Simulation summary

At the DFT-LDA level, the (010) face of barium selenide (BaSe$_2$) in C2/c, no. 15 (12.0 Å film) shows a conduction band minimum below the vacuum level of 3.43 eV.

At the r2SCAN+D3(BJ) level, Bi3SbSe3Te3 in Cm shows a direction-averaged hole mass m$_h$ (harmonic mean) of 0.143 m0.

At the DFT-LDA level, B1 PSc shows a cell volume per atom of 17.7 A^3/atom. As measured, it has a volume of 18.74 Å³/atom (diffraction).

According to MACE-MPA-0 (machine-learned potential), In on the Sn site in a sheet of AsSe$_3$Sn (1 in 6) has an energy of substitution of -1.10 eV.